1. As4Se3SBr4 (space group Cm): HSE03 theoretical energy band gap 1.59 eV
2. NbLaO4 (space group C2/m, no. 12): r2SCAN+D3(BJ)-ATM theoretical energy band gap 3.66 eV; vs experiment: NbLaO4 (monoclinic fergusonite, C2/c): band gap = 4.35 eV (powder, UV-vis diffuse reflectance)